First-principles data

According to DFT (PBEsol), Al4GaInP6 (space group No. 21) (+0.75% uniaxial strain along [010]) has a volume per atom of 21.2 Å³ per atom.
According to DFT (PBE), GaN2Sb (space group No. 156) has a volume per atom of 17.0 Å³ per atom.
At the revPBE+D3(BJ) level, B6Ba (space group No. 221) (+3% biaxial strain in the (111) plane, other dimensions held) shows a theoretical energy band gap of 0.00 eV.
At the PBE0@PBE level, LiO6RbTa2 (space group No. 38) shows a theoretical energy band gap of 4.96 eV.
At the r2SCAN meta-GGA level, La3Tl (space group No. 221) (+2.4% biaxial strain in the (001) plane, other dimensions held) shows an average nearest-neighbor distance of 3.628 Å, a minimum first-shell coordination distance d_min of Tl of 3.628 Å and a longest center-to-vertex distance in the Tl coordination polyhedron of 3.670 Å.
According to DFT (PBEsol), Sc3GaAl2N6 (space group Amm2) (+2.4% biaxial strain in the (100) plane, other dimensions held) has a theoretical energy band gap of 1.42 eV.
According to HSE06@PBE, a sheet of Bi3SbTe6 has a theoretical energy band gap of 1.25 eV.
According to PET-OMat-S (machine-learned potential), CrKO2 (space group No. 12) (-2% biaxial strain in the (100) plane) has a volume per atom of 12.3 Å³ per atom. As measured, unstrained CrKO2 (R-3m) has a volume of 11.97 Å³/atom (diffraction).
According to DFT (PBE), B2Co3Zr (space group No. 191) has an E_form of -0.55 eV per atom.
According to r2SCAN+SOC, NbWAl6 (space group P4/mmm) (at 16 GPa) has an average DOS within approximately ±0.2 eV of the Fermi level of 0.351 states/eV per atom.
At the DFT (PBEsol) level, a 2D form of Pt3S2Se3Te (+2% biaxial strain in its plane) shows an average nearest-neighbor distance of 2.473 Å, a vertical distance between the top and bottom atoms of 2.704 Å, a minimum first-shell coordination distance d_min of S of 2.416 Å and a longest center-to-vertex distance in the S coordination polyhedron of 2.416 Å.
According to MEAM (force field), NiPd (space group No. 166) (+1.5% biaxial strain in the (0001) plane) has a volume per atom of 13.4 Å³ per atom.
At the r2SCAN meta-GGA level, a 2D form of ordered WSe0.5Te1.5 (remark: doubtful) shows an electron affinity of 3.67 eV.
At the r2SCAN meta-GGA level, ordered W0.8Mo0.2C (space group No. 8) (-3% uniaxial strain along [010], other dimensions held) shows an average DOS within approximately ±0.2 eV of the Fermi level of 0.142 states/eV per atom and an axial stress under uniaxial loading (tensile positive) of -23.94 GPa.
At the r2SCAN meta-GGA level, cubic perovskite HfO3Pb (started as Pm-3m) shows a volume per atom of 14.1 Å³ per atom. In experiments on HfO3Pb (Pbam), the volume is 13.97 Å³/atom (diffraction).
According to DFT (PBE), a sheet of HfS3 has an ionisation energy of 5.87 eV.